Relaxed structures from a DFT study of Rh on Si's site in Si2CN4 (Aea2)

They can include metastable forms and reference structures, such as a clean host or a free molecule. Learned potentials proposed many of the starting structures, and made any amorphous part.

A periodic cell (C24N96RhSi47, charge -4, atomic moments summing to 1 μB), relaxed in r2SCAN with forces of up to 0.12 eV/Å left:
168
Lattice="0 -13.9259 0 0 0 -14.5487 10.9346 -6.963 -7.2743" pbc="T T T"
Rh 10.882 -18.922 -21.549
C 10.626 -6.935 -21.363
N 10.191 -16.721 -21.062
N 9.719 -6.338 -20.594
C 8.741 -6.731 -19.629
Si 8.805 -9.587 -19.465
Si 7.72 -18.125 -19.406
Si 10.36 -16.656 -19.423
N 8.635 -7.994 -19.274
N 7.974 -5.796 -19.103
C 10.928 -13.903 -19.017
N 10.696 -15.067 -18.815
N 7.555 -10.607 -18.681
N 8.859 -17.058 -18.619
N 10.269 -10.151 -18.649
Si 8.714 -16.714 -16.972
Si 7.705 -11.041 -17.034
Si 4.91 -9.806 -16.971
Si 10.422 -9.744 -17.003
Si 6.016 -4.169 -16.998
C 8.205 -13.888 -16.756
N 8.101 -12.685 -16.825
N 5.28 -8.169 -16.723
N 10.828 -8.127 -16.7
C 5.462 -6.978 -16.744
N 5.614 -5.782 -16.681
N 8.31 -15.085 -16.628
N 6.185 -10.743 -16.25
N 7.504 -17.695 -16.207
N 10.227 -17.073 -16.199
N 3.409 -10.199 -16.241
N 8.916 -10.109 -16.222
N 4.786 -3.211 -16.23
Si 4.93 -16.766 -14.562
Si 6.015 -11.101 -14.575
Si 8.752 -9.777 -14.551
Si 7.665 -18.058 -14.546
Si 10.389 -16.743 -14.531
Si 3.184 -9.917 -14.543
Si 2.208 -4.214 -14.546
N 0.03 -1.17 -14.417
N 5.315 -15.135 -14.298
N 10.753 -15.107 -14.251
C 5.492 -13.942 -14.345
C 10.929 -13.916 -14.306
N 5.69 -12.752 -14.331
N 2.884 -8.23 -14.312
N 8.379 -8.15 -14.265
C 2.735 -7.037 -14.316
C 8.212 -6.956 -14.304
N 2.61 -5.828 -14.259
N 8.046 -5.763 -14.271
N 6.151 -17.719 -13.794
N 8.876 -17.099 -13.781
N 2.105 -10.926 -13.812
N 7.537 -10.754 -13.813
N 4.805 -10.142 -13.836
N 10.264 -10.137 -13.794
N 0.707 -3.812 -13.815
N 3.428 -3.212 -13.809
Si 2.119 -11.136 -12.187
Si 4.901 -9.815 -12.158
Si 8.74 -16.764 -12.092
Si 7.672 -11.105 -12.132
Si 10.426 -9.806 -12.107
Si 5.991 -4.156 -12.12
Si 0.536 -4.138 -12.141
Si 3.261 -2.804 -12.144
N 2.923 -15.111 -11.886
N 8.343 -15.129 -11.856
C 8.191 -13.935 -11.888
N 8.034 -12.738 -11.871
N 5.277 -8.174 -11.871
C 5.439 -6.98 -11.902
N 0.236 -5.763 -11.865
N 5.601 -5.783 -11.872
C 2.676 -13.925 -11.822
N 10.81 -8.187 -11.833
N 2.451 -12.754 -11.668
N 7.501 -17.727 -11.371
N 10.242 -17.125 -11.371
N 0.666 -10.657 -11.363
N 6.158 -10.74 -11.389
N 3.413 -10.191 -11.383
N 8.9 -10.156 -11.381
N 2.06 -3.774 -11.379
N 4.777 -3.18 -11.38
Si 7.669 -18.065 -9.681
Si 4.929 -16.739 -9.708
Si 0.507 -11.053 -9.723
Si 6.01 -11.086 -9.707
Si 3.26 -9.796 -9.733
Si 8.774 -9.796 -9.692
Si 2.202 -4.133 -9.712
Si 10.464 -16.917 -9.623
N 5.251 -15.096 -9.471
C 0.002 -13.886 -9.472
C 5.449 -13.908 -9.484
N 2.913 -8.148 -9.479
C 2.736 -6.957 -9.487
C 8.199 -6.976 -9.473
N 7.947 -5.798 -9.472
N 10.861 -15.239 -9.443
N 0.135 -12.689 -9.424
N 5.635 -12.717 -9.443
N 8.416 -8.163 -9.447
N 2.563 -5.763 -9.43
N 6.144 -17.683 -8.95
N 8.877 -17.114 -8.962
N 7.523 -10.738 -8.966
N 10.274 -10.198 -8.965
N 4.78 -10.129 -8.963
N 2.029 -10.715 -8.945
N 0.697 -3.762 -8.95
N 3.42 -3.175 -8.946
Si 8.728 -16.669 -7.278
N 8.01 -15.089 -7.319
Si 2.194 -11.076 -7.279
Si 7.712 -11.074 -7.274
Si 4.944 -9.748 -7.29
Si 10.469 -9.696 -7.288
Si 0.543 -4.13 -7.282
Si 6.014 -4.093 -7.259
Si 3.268 -2.803 -7.273
C 8.033 -13.898 -7.168
C 2.711 -13.908 -7.061
C 5.434 -6.913 -7.063
N 2.846 -15.107 -7.033
N 2.573 -12.712 -7.035
N 8.028 -12.699 -6.979
N 5.274 -8.11 -7.048
N 0.17 -5.759 -7.024
N 5.557 -5.716 -7.044
N 8.934 -10.127 -6.566
N 7.498 -17.655 -6.524
N 0.686 -10.73 -6.516
N 6.176 -10.69 -6.547
N 3.432 -10.129 -6.541
N 2.056 -3.782 -6.525
N 4.776 -3.126 -6.517
Si 6.065 -11.038 -4.867
Si 4.954 -16.715 -4.83
Si 0.542 -11.106 -4.826
Si 3.276 -9.817 -4.85
Si 2.222 -4.157 -4.85
N 0.174 -12.761 -4.681
N 5.262 -15.063 -4.564
C 5.509 -13.879 -4.625
N 5.748 -12.697 -4.621
N 2.903 -8.177 -4.603
C 2.76 -6.982 -4.634
N 2.616 -5.783 -4.619
C 0.025 -0.026 -4.636
N 6.162 -17.687 -4.104
N 2.075 -10.786 -4.125
N 4.794 -10.148 -4.111
N 0.697 -3.843 -4.106
N 3.423 -3.177 -4.1
N 2.779 -12.797 -2.351
Si 2.159 -11.2 -2.405
Si 0.533 -4.237 -2.418
Si 3.255 -2.863 -2.408
C 2.797 -13.991 -2.228
C 0.046 -7.081 -2.201
N 0.164 -5.868 -2.2
N 2.864 -15.193 -2.085
N 0.638 -11.044 -1.776
N 2.066 -3.887 -1.69

A periodic cell (C12N48RhSi23, charge -1), relaxed in r2SCAN with forces of up to 0.23 eV/Å left:
84
Lattice="10.9346 0 0 5.4673 -6.963 -7.2743 5.4673 6.963 -7.2743" pbc="T T T"
C 21.323 -0.142 -14.345
C 16.456 0.001 -14.316
N 13.42 1.201 -12.034
N 19.336 -1.227 -11.894
C 13.641 0.022 -11.946
C 19.168 -0.031 -11.862
N 13.845 -1.162 -11.808
N 18.984 1.158 -11.758
Si 13.194 -4.192 -9.728
Si 7.707 -4.104 -9.659
Si 10.501 -2.835 -9.729
Si 15.888 -2.777 -9.679
Si 11.503 2.815 -9.706
Si 17.012 2.825 -9.691
Si 14.244 4.087 -9.69
Si 8.803 4.196 -9.701
N 10.921 -1.211 -9.5
N 16.01 -1.096 -9.466
C 10.995 -0.008 -9.509
N 11.065 1.197 -9.461
C 16.397 0.042 -9.445
N 16.769 1.19 -9.367
N 11.691 -3.816 -8.96
N 17.185 -3.606 -9.005
N 14.398 -3.258 -8.953
N 9.002 -3.19 -8.978
N 13.026 3.108 -8.94
N 7.569 3.273 -8.94
N 15.753 3.73 -8.943
N 10.312 3.813 -8.94
Rh 5.97 -4.57 -7.278
Si 11.505 -4.15 -7.275
Si 14.249 -2.909 -7.273
Si 8.819 -2.763 -7.314
Si 13.166 2.741 -7.26
Si 7.752 2.873 -7.279
Si 15.914 4.084 -7.268
Si 10.48 4.154 -7.258
N 8.584 -1.09 -7.197
N 15.442 -5.964 -7.102
C 13.649 -0.09 -7.051
C 8.389 0.092 -7.132
N 11.024 -5.757 -7.024
N 13.773 -1.287 -7.039
N 13.51 1.111 -7.003
N 8.225 1.283 -7.017
N 5.381 5.686 -6.972
N 10.949 5.758 -6.999
N 13.022 -3.87 -6.518
N 7.619 -3.628 -6.538
N 15.731 -3.157 -6.501
N 10.34 -3.119 -6.535
N 6.22 3.131 -6.539
N 11.659 3.138 -6.506
N 14.4 3.698 -6.527
N 8.938 3.88 -6.527
Si 7.699 -4.083 -4.925
Si 4.985 -2.826 -4.865
Si 6.073 2.8 -4.865
Si 14.261 4.105 -4.861
Si 13.195 -4.175 -4.835
Si 10.453 -2.824 -4.844
Si 11.512 2.817 -4.812
Si 8.791 4.195 -4.84
C 5.51 -0.006 -4.595
C 10.942 0.005 -4.561
N 5.688 1.188 -4.572
N 5.319 -1.192 -4.546
N 10.783 -1.19 -4.527
N 11.089 1.202 -4.527
N 6.21 -3.762 -4.092
N 11.676 -3.789 -4.096
N 3.468 -3.181 -4.085
N 8.951 -3.227 -4.086
N 13.068 3.113 -4.097
N 7.584 3.181 -4.124
N 4.856 3.775 -4.128
N 10.313 3.842 -4.106
N 8.007 1.115 -2.302
N 3.025 -1.106 -2.198
C 8.205 -0.069 -2.23
N 8.383 -1.258 -2.115
C 2.71 0.05 -2.075
N 2.376 1.207 -1.893

A periodic cell (C12N48RhSi23, charge -1), relaxed in r2SCAN with forces of up to 0.15 eV/Å left:
84
Lattice="10.9346 0 0 5.4673 -6.963 -7.2743 5.4673 6.963 -7.2743" pbc="T T T"
C 21.274 -0.11 -14.258
C 16.43 -0.005 -14.301
N 13.338 1.201 -12.048
N 19.31 -1.228 -11.882
C 13.623 0.036 -11.941
N 13.891 -1.134 -11.789
C 19.117 -0.037 -11.834
N 18.903 1.144 -11.713
Si 13.171 -4.179 -9.708
Si 10.476 -2.828 -9.712
Si 11.472 2.821 -9.698
Si 16.97 2.82 -9.671
Si 14.205 4.088 -9.68
Si 8.764 4.168 -9.68
Si 7.703 -4.117 -9.638
Si 15.883 -2.809 -9.648
N 10.917 -1.208 -9.498
C 10.974 -0.004 -9.513
N 11.031 1.201 -9.475
N 16.082 -1.141 -9.406
C 16.386 0.021 -9.412
N 16.676 1.192 -9.357
N 17.153 -3.693 -8.98
N 8.97 -3.158 -8.965
N 11.663 -3.818 -8.943
N 14.375 -3.246 -8.931
N 12.99 3.113 -8.926
N 7.536 3.235 -8.919
N 15.719 3.746 -8.933
N 10.276 3.8 -8.921
Si 11.475 -4.156 -7.26
Si 14.206 -2.892 -7.254
Si 8.8 -2.746 -7.3
Si 15.872 4.102 -7.258
Rh 5.917 -4.56 -7.21
N 8.609 -1.068 -7.172
Si 13.136 2.751 -7.247
Si 7.715 2.878 -7.249
Si 10.451 4.149 -7.243
C 8.361 0.102 -7.082
N 10.998 -5.764 -7.012
N 13.684 -1.282 -7.033
C 13.598 -0.081 -7.038
N 13.493 1.122 -6.985
N 5.331 5.717 -6.997
N 10.924 5.752 -6.983
N 15.402 -5.928 -6.92
N 8.145 1.282 -6.94
N 12.994 -3.876 -6.499
N 7.578 -3.6 -6.531
N 10.31 -3.131 -6.515
N 15.702 -3.1 -6.49
N 11.628 3.132 -6.486
N 6.185 3.166 -6.521
N 14.364 3.712 -6.507
N 8.914 3.879 -6.504
Si 7.656 -4.073 -4.916
Si 13.158 -4.189 -4.817
Si 4.938 -2.799 -4.84
Si 10.425 -2.832 -4.826
Si 6.05 2.822 -4.849
Si 11.487 2.808 -4.792
Si 14.228 4.102 -4.836
Si 8.776 4.205 -4.817
C 5.465 0.016 -4.566
N 5.701 1.199 -4.567
N 5.218 -1.159 -4.494
N 10.742 -1.197 -4.514
C 10.917 -0.004 -4.544
N 11.081 1.19 -4.507
N 11.645 -3.791 -4.074
N 6.177 -3.725 -4.078
N 3.432 -3.203 -4.066
N 8.92 -3.236 -4.074
N 13.036 3.114 -4.074
N 7.554 3.211 -4.098
N 4.824 3.776 -4.108
N 10.289 3.826 -4.078
N 8.018 1.131 -2.288
N 2.955 -1.148 -2.182
C 8.187 -0.059 -2.227
N 8.338 -1.253 -2.125
C 2.729 0.031 -2.086
N 2.486 1.208 -1.923

A periodic cell (C12N48RhSi23, charge +1), relaxed in r2SCAN with forces of up to 0.17 eV/Å left:
84
Lattice="10.9346 0 0 5.4673 -6.963 -7.2743 5.4673 6.963 -7.2743" pbc="T T T"
C 16.407 0.003 -14.323
C 21.627 -0.117 -14.245
N 13.821 -1.178 -11.883
N 19.252 -1.18 -11.885
C 13.661 0.016 -11.885
C 19.114 0.02 -11.885
N 13.489 1.209 -11.826
N 18.973 1.215 -11.828
Si 7.722 -4.153 -9.721
Si 13.152 -4.149 -9.725
Si 10.444 -2.791 -9.724
Si 15.846 -2.759 -9.733
Si 11.469 2.835 -9.714
Si 16.959 2.829 -9.735
Si 8.737 4.155 -9.702
Si 14.221 4.158 -9.7
C 10.947 0.019 -9.462
C 16.394 0.027 -9.464
N 11.102 1.213 -9.453
N 16.596 1.209 -9.467
N 10.79 -1.175 -9.406
N 16.181 -1.158 -9.393
N 11.646 -3.776 -8.969
N 17.14 -3.676 -9.028
N 8.937 -3.196 -8.985
N 14.369 -3.188 -8.955
N 7.525 3.18 -8.96
N 12.984 3.202 -8.971
N 10.256 3.806 -8.966
N 15.734 3.761 -8.961
Rh 5.856 -4.306 -7.263
Si 11.481 -4.152 -7.296
Si 8.761 -2.819 -7.322
Si 14.139 -2.752 -7.311
Si 7.701 2.795 -7.29
Si 13.13 2.849 -7.294
Si 15.876 4.03 -7.287
Si 10.41 4.154 -7.287
N 8.331 -1.218 -7.068
N 13.657 -1.168 -7.07
C 8.209 -0.018 -7.072
C 13.611 0.038 -7.075
N 11.099 -5.765 -7.023
N 8.094 1.18 -7.021
N 13.554 1.237 -7.023
N 5.385 5.668 -6.998
N 10.778 5.773 -7.013
N 15.906 -5.878 -6.85
N 7.594 -3.832 -6.542
N 13.001 -3.789 -6.543
N 10.262 -3.175 -6.547
N 15.694 -2.947 -6.518
N 6.173 3.11 -6.541
N 11.626 3.184 -6.531
N 8.891 3.795 -6.544
N 14.358 3.798 -6.535
Si 13.153 -4.126 -4.866
Si 10.41 -2.797 -4.871
Si 11.477 2.829 -4.853
Si 8.744 4.166 -4.873
Si 14.216 4.173 -4.858
Si 7.689 -4.129 -4.839
Si 4.952 -2.741 -4.799
Si 6.016 2.839 -4.849
N 10.778 -1.17 -4.636
C 10.93 0.025 -4.624
N 5.334 -1.148 -4.452
C 5.463 0.05 -4.518
N 5.582 1.246 -4.509
N 11.078 1.22 -4.548
N 6.161 -3.762 -4.125
N 11.638 -3.752 -4.126
N 3.426 -3.146 -4.11
N 8.899 -3.15 -4.104
N 7.536 3.19 -4.122
N 13.02 3.156 -4.123
N 10.269 3.833 -4.128
N 4.817 3.853 -4.134
N 2.879 -1.181 -2.167
C 8.242 0.006 -2.189
N 8.056 1.195 -2.204
N 8.44 -1.18 -2.106
C 2.672 0.001 -2.138
N 2.437 1.186 -2.033

A periodic cell (C24N96RhSi47, charge +1), relaxed in r2SCAN with forces of up to 0.10 eV/Å left:
168
Lattice="0 -13.9259 0 0 0 -14.5487 10.9346 -6.963 -7.2743" pbc="T T T"
N 10.869 -8.292 -21.551
C 10.703 -7.114 -21.49
N 10.444 -19.842 -21.34
N 10.207 -16.91 -21.046
Si 7.659 -18.071 -19.381
Si 8.74 -9.778 -19.4
Si 10.4 -16.698 -19.328
N 8.383 -8.144 -19.198
C 8.189 -6.955 -19.158
C 10.928 -13.908 -19.056
N 8.001 -5.768 -19.07
N 10.774 -15.101 -18.99
N 7.518 -10.734 -18.651
N 10.26 -10.118 -18.657
N 8.877 -17.096 -18.637
Si 8.713 -16.74 -16.955
Si 7.677 -11.105 -16.976
Si 4.954 -9.771 -16.983
Si 10.41 -9.774 -16.971
Si 5.986 -4.138 -16.971
N 8.324 -15.122 -16.688
C 8.187 -13.925 -16.731
N 8.049 -12.728 -16.715
N 5.286 -8.147 -16.683
N 10.771 -8.15 -16.702
C 5.441 -6.951 -16.727
C 10.924 -6.955 -16.73
N 5.587 -5.756 -16.706
N 7.503 -17.721 -16.221
N 10.237 -17.092 -16.222
N 6.162 -10.741 -16.228
N 3.447 -10.182 -16.238
N 8.893 -10.137 -16.231
N 4.779 -3.157 -16.218
Si 6.002 -11.108 -14.553
Si 3.262 -9.801 -14.574
Si 8.732 -9.775 -14.554
Si 2.228 -4.176 -14.554
Si 7.663 -18.075 -14.546
Si 4.931 -16.738 -14.539
Si 10.395 -16.734 -14.544
Rh 0.369 -11.298 -14.539
C 2.726 -6.997 -14.356
N 5.28 -15.113 -14.26
N 10.77 -15.113 -14.274
C 5.456 -13.922 -14.304
C 10.931 -13.919 -14.308
N 5.625 -12.728 -14.288
N 2.799 -8.202 -14.331
N 8.354 -8.155 -14.284
C 8.197 -6.961 -14.306
N 2.649 -5.795 -14.326
N 8.04 -5.767 -14.266
N 6.149 -17.708 -13.798
N 8.876 -17.094 -13.804
N 2.103 -10.824 -13.791
N 7.511 -10.739 -13.8
N 4.766 -10.143 -13.805
N 10.246 -10.132 -13.8
N 0.698 -3.888 -13.795
N 3.413 -3.188 -13.794
Si 8.711 -16.732 -12.134
Si 2.195 -11.121 -12.089
Si 7.663 -11.099 -12.124
Si 4.923 -9.778 -12.125
Si 10.4 -9.77 -12.128
Si 0.542 -4.149 -12.098
Si 5.993 -4.145 -12.124
Si 3.272 -2.825 -12.118
C 10.915 -20.874 -11.87
N 2.892 -15.126 -11.863
C 2.713 -13.937 -11.858
C 8.187 -13.917 -11.883
N 8.043 -12.721 -11.851
N 5.281 -8.151 -11.878
N 10.771 -8.144 -11.854
C 5.452 -6.958 -11.893
N 8.334 -15.114 -11.848
N 2.518 -12.748 -11.801
N 0.144 -5.754 -11.778
N 5.62 -5.766 -11.849
N 7.511 -17.715 -11.374
N 10.238 -17.071 -11.385
N 0.672 -10.747 -11.372
N 6.145 -10.738 -11.378
N 3.414 -10.147 -11.364
N 8.885 -10.129 -11.376
N 2.055 -3.788 -11.369
N 4.784 -3.174 -11.37
Si 7.652 -18.093 -9.704
Si 4.938 -16.736 -9.695
Si 10.347 -16.691 -9.722
Si 0.519 -11.105 -9.684
Si 5.986 -11.101 -9.703
Si 3.255 -9.772 -9.689
Si 8.734 -9.789 -9.7
Si 2.211 -4.138 -9.689
C 5.471 -13.92 -9.459
C 10.919 -13.904 -9.455
C 2.734 -6.954 -9.452
N 5.32 -15.115 -9.433
N 10.659 -15.08 -9.399
N 0.141 -12.723 -9.426
N 5.627 -12.724 -9.422
N 8.432 -8.161 -9.377
N 2.881 -8.15 -9.431
C 8.218 -6.976 -9.448
N 2.587 -5.759 -9.414
N 8.019 -5.789 -9.449
N 7.501 -10.733 -8.953
N 10.245 -10.194 -8.952
N 0.691 -3.78 -8.95
N 6.154 -17.709 -8.941
N 8.886 -17.144 -8.936
N 2.036 -10.743 -8.945
N 4.771 -10.134 -8.947
N 3.423 -3.162 -8.946
Si 8.657 -16.708 -7.288
Si 2.189 -11.102 -7.268
Si 7.647 -11.091 -7.281
Si 10.408 -9.932 -7.278
Si 4.923 -9.771 -7.273
Si 0.53 -4.14 -7.274
Si 5.988 -4.149 -7.266
Si 3.267 -2.804 -7.271
N 8.206 -15.112 -7.067
C 8.13 -13.908 -7.066
N 2.888 -15.11 -6.996
C 2.726 -13.916 -7.028
N 2.564 -12.722 -6.996
N 8.047 -12.711 -7.01
N 5.292 -8.151 -6.997
C 5.45 -6.957 -7.026
N 0.157 -5.762 -7.004
N 5.611 -5.764 -6.991
N 7.514 -17.727 -6.514
N 0.674 -10.746 -6.517
N 6.147 -10.735 -6.526
N 8.894 -10.162 -6.526
N 3.41 -10.132 -6.524
N 2.048 -3.78 -6.532
N 4.784 -3.162 -6.523
Si 2.208 -4.14 -4.86
Si 4.934 -16.728 -4.847
Si 0.519 -11.103 -4.843
Si 6 -11.095 -4.85
Si 3.262 -9.77 -4.85
N 5.301 -15.104 -4.573
C 5.459 -13.91 -4.607
N 5.614 -12.714 -4.578
N 2.846 -8.162 -4.552
C 2.713 -6.963 -4.601
N 2.571 -5.767 -4.584
N 0.121 -12.714 -4.541
N 6.148 -17.695 -4.095
N 2.06 -10.782 -4.104
N 4.784 -10.119 -4.108
N 0.693 -3.772 -4.109
N 3.418 -3.168 -4.101
Si 2.223 -11.119 -2.432
Si 0.558 -4.138 -2.444
Si 3.274 -2.809 -2.429
N 2.9 -15.093 -2.193
N 0.237 -5.768 -2.167
C 2.642 -13.923 -2.133
N 2.354 -12.749 -2.001
N 0.718 -10.616 -1.729
N 2.051 -3.76 -1.669

A periodic cell (C24N96RhSi47, charge -3, atomic moments summing to 1.8 μB), relaxed in r2SCAN with forces of up to 0.10 eV/Å left:
168
Lattice="0 -13.9259 0 0 0 -14.5487 10.9346 -6.963 -7.2743" pbc="T T T"
N 10.189 -16.936 -21.049
Si 7.658 -18.058 -19.387
Si 10.369 -16.713 -19.434
Si 8.754 -9.737 -19.431
C 10.877 -13.898 -19.056
N 8.363 -8.125 -19.143
C 8.155 -6.936 -19.138
N 10.673 -15.078 -18.967
N 7.896 -5.766 -19.006
N 7.544 -10.724 -18.663
N 10.257 -10.102 -18.655
N 8.869 -17.119 -18.607
Si 8.723 -16.743 -16.959
Si 7.69 -11.087 -16.989
Si 4.932 -9.788 -16.979
Si 10.411 -9.744 -16.986
Si 5.984 -4.135 -16.966
C 10.932 -20.848 -16.737
N 8.333 -15.112 -16.669
C 8.206 -13.915 -16.73
N 8.075 -12.714 -16.724
N 5.334 -8.156 -16.735
N 10.783 -8.122 -16.691
C 5.469 -6.96 -16.744
N 5.607 -5.761 -16.693
N 3.43 -10.151 -16.253
N 7.492 -17.696 -16.202
N 10.235 -17.088 -16.196
N 6.177 -10.741 -16.239
N 8.901 -10.115 -16.226
N 4.759 -3.18 -16.218
Si 6.01 -11.082 -14.557
Si 3.236 -9.854 -14.557
Si 7.65 -18.049 -14.533
Si 4.908 -16.733 -14.548
Si 10.394 -16.745 -14.525
Si 8.741 -9.769 -14.549
Si 2.194 -4.184 -14.537
N 5.297 -15.105 -14.296
N 10.758 -15.108 -14.265
C 5.465 -13.91 -14.324
C 10.92 -13.916 -14.311
N 5.649 -12.719 -14.293
Rh 0.371 -11.931 -14.333
N 2.916 -8.183 -14.323
N 8.361 -8.143 -14.276
C 2.753 -6.994 -14.315
C 8.192 -6.949 -14.302
N 8.023 -5.756 -14.27
N 0.025 -1.192 -14.276
N 2.612 -5.79 -14.244
N 6.133 -17.694 -13.796
N 8.872 -17.09 -13.787
N 2.174 -10.865 -13.809
N 7.538 -10.751 -13.808
N 4.832 -10.082 -13.831
N 10.252 -10.127 -13.795
N 0.678 -3.83 -13.807
N 3.402 -3.175 -13.798
Si 2.145 -11.119 -12.184
Si 8.733 -16.743 -12.1
Si 7.675 -11.091 -12.125
Si 4.912 -9.787 -12.143
Si 10.418 -9.789 -12.107
Si 0.519 -4.141 -12.131
Si 5.975 -4.135 -12.123
Si 3.243 -2.792 -12.127
N 8.35 -15.107 -11.867
C 8.2 -13.914 -11.886
N 8.045 -12.717 -11.854
C 5.437 -6.959 -11.894
N 5.582 -5.761 -11.892
N 2.912 -15.104 -11.83
C 2.687 -13.913 -11.802
N 5.287 -8.153 -11.838
N 10.825 -8.175 -11.85
N 0.135 -5.738 -11.779
N 2.48 -12.736 -11.682
N 7.482 -17.69 -11.379
N 10.236 -17.104 -11.381
N 0.684 -10.656 -11.353
N 6.159 -10.733 -11.387
N 3.423 -10.17 -11.374
N 8.894 -10.129 -11.376
N 2.039 -3.776 -11.376
N 4.759 -3.172 -11.372
Si 7.648 -18.088 -9.703
Si 4.923 -16.738 -9.699
Si 0.53 -11.055 -9.713
Si 6.009 -11.092 -9.711
Si 3.268 -9.789 -9.723
Si 8.761 -9.788 -9.685
Si 2.194 -4.137 -9.708
Si 10.444 -16.898 -9.639
N 7.854 -5.835 -9.616
C 5.45 -13.912 -9.477
C 2.734 -6.957 -9.471
C 8.157 -6.991 -9.5
N 10.768 -15.213 -9.415
N 5.272 -15.104 -9.45
N 0.144 -12.691 -9.431
N 5.62 -12.719 -9.445
N 8.408 -8.169 -9.395
N 2.905 -8.149 -9.45
N 2.566 -5.761 -9.425
N 8.871 -17.177 -8.957
N 7.523 -10.754 -8.962
N 4.79 -10.127 -8.962
N 0.684 -3.762 -8.951
N 6.133 -17.697 -8.943
N 2.042 -10.72 -8.937
N 10.258 -10.195 -8.95
N 3.406 -3.17 -8.946
Si 8.746 -16.76 -7.275
Si 2.199 -11.081 -7.269
Si 7.707 -11.111 -7.281
Si 4.957 -9.768 -7.291
Si 10.458 -9.707 -7.277
Si 0.525 -4.13 -7.28
Si 5.99 -4.117 -7.261
Si 3.249 -2.808 -7.272
N 8.137 -15.131 -7.242
C 8.111 -13.935 -7.138
C 5.452 -6.94 -7.051
N 9.514 -6.141 -7.053
N 2.854 -15.11 -7.015
C 2.715 -13.912 -7.047
N 2.575 -12.716 -7.023
N 8.064 -12.728 -6.987
N 5.318 -8.139 -7.024
C 10.374 -7.011 -7.048
N 0.147 -5.757 -7.026
N 5.562 -5.741 -7.019
N 7.473 -17.687 -6.499
N 0.689 -10.732 -6.511
N 6.177 -10.732 -6.543
N 3.443 -10.126 -6.545
N 8.907 -10.12 -6.545
N 2.036 -3.783 -6.523
N 4.756 -3.152 -6.515
Si 6.033 -11.084 -4.867
Si 3.29 -9.8 -4.861
Si 4.913 -16.726 -4.835
Si 0.546 -11.094 -4.816
Si 2.195 -4.156 -4.846
N 5.25 -15.089 -4.569
C 0.032 -13.938 -4.627
C 5.46 -13.903 -4.619
N 0.177 -12.745 -4.644
N 5.668 -12.716 -4.613
N 2.922 -8.165 -4.604
C 2.758 -6.973 -4.635
N 2.599 -5.777 -4.615
N 2.1 -10.781 -4.15
N 6.131 -17.677 -4.084
N 4.814 -10.127 -4.118
N 0.676 -3.837 -4.099
N 3.399 -3.18 -4.095
Si 2.192 -11.149 -2.433
Si 0.518 -4.227 -2.411
Si 3.23 -2.837 -2.409
N 2.787 -12.755 -2.307
C 2.799 -13.952 -2.232
C -0.001 -7.062 -2.179
N 0.162 -5.855 -2.177
N 2.846 -15.159 -2.122
N 0.679 -10.961 -1.826
N 2.046 -3.856 -1.678

A periodic cell (C12N48RhSi23, charge -3, atomic moments summing to 1.8 μB), relaxed in r2SCAN:
84
Lattice="10.9346 0 0 5.4673 -6.963 -7.2743 5.4673 6.963 -7.2743" pbc="T T T"
C 16.41 0.036 -14.341
C 10.757 -0.109 -14.038
N 18.842 1.143 -11.955
N 19.407 -1.199 -11.857
C 19.147 -0.022 -11.939
N 13.751 -1.199 -11.837
C 13.683 0.01 -11.839
N 13.623 1.209 -11.768
Si 7.667 -4.212 -9.724
Si 13.176 -4.118 -9.697
Si 15.935 -2.9 -9.681
Si 10.405 -2.84 -9.715
Si 11.544 2.819 -9.664
Si 16.979 2.784 -9.708
Si 8.791 4.071 -9.717
Si 14.281 4.153 -9.658
N 10.682 -1.174 -9.557
N 16.355 -1.244 -9.461
C 10.959 -0.004 -9.471
C 16.465 -0.048 -9.491
N 16.575 1.16 -9.476
N 11.228 1.167 -9.331
N 17.069 -3.988 -9.176
N 11.655 -3.753 -8.952
N 8.911 -3.243 -8.96
N 14.349 -3.1 -8.984
N 7.57 3.099 -8.953
N 13.046 3.212 -8.899
N 10.287 3.744 -8.915
N 15.792 3.761 -8.931
N 13.086 -1.093 -7.498
Si 11.503 -4.097 -7.272
Si 8.738 -2.886 -7.273
Si 14.045 -2.54 -7.349
Si 7.723 2.772 -7.27
Si 10.414 4.16 -7.263
C 13.301 0.067 -7.227
Si 13.179 2.859 -7.233
Si 15.978 4.128 -7.248
N 8.429 -1.209 -7.126
C 8.305 -0.018 -7.075
N 11.133 -5.738 -7.044
N 8.212 1.186 -6.97
N 10.753 5.807 -7.037
Rh 5.547 -3.949 -6.931
N 13.504 1.224 -6.92
N 5.582 5.647 -6.91
N 5.069 -5.921 -6.564
N 7.628 -3.795 -6.452
N 13.012 -3.721 -6.546
N 10.3 -3.138 -6.523
N 15.407 -2.193 -6.479
N 6.191 3.031 -6.531
N 11.658 3.245 -6.504
N 8.894 3.81 -6.528
N 14.427 3.798 -6.534
Si 4.997 -2.83 -4.952
Si 13.195 -4.141 -4.89
Si 14.274 4.127 -4.864
Si 7.707 -4.123 -4.825
Si 10.449 -2.805 -4.838
Si 6.044 2.722 -4.844
Si 11.499 2.868 -4.822
Si 8.737 4.165 -4.847
N 11.069 1.23 -4.658
N 10.822 -1.168 -4.576
C 10.951 0.032 -4.64
N 5.698 1.112 -4.533
C 5.569 -0.091 -4.406
N 5.451 -1.271 -4.2
N 13.063 3.148 -4.157
N 11.684 -3.768 -4.103
N 3.508 -3.298 -4.086
N 7.558 3.133 -4.113
N 4.834 3.723 -4.109
N 10.261 3.847 -4.136
N 6.242 -3.779 -4.014
N 8.959 -3.155 -4.05
C 2.809 -0.072 -2.267
N 2.748 1.128 -2.312
N 2.884 -1.279 -2.18
N 8.505 -1.164 -2.071
C 8.281 0.022 -2.133
N 8.048 1.205 -2.14
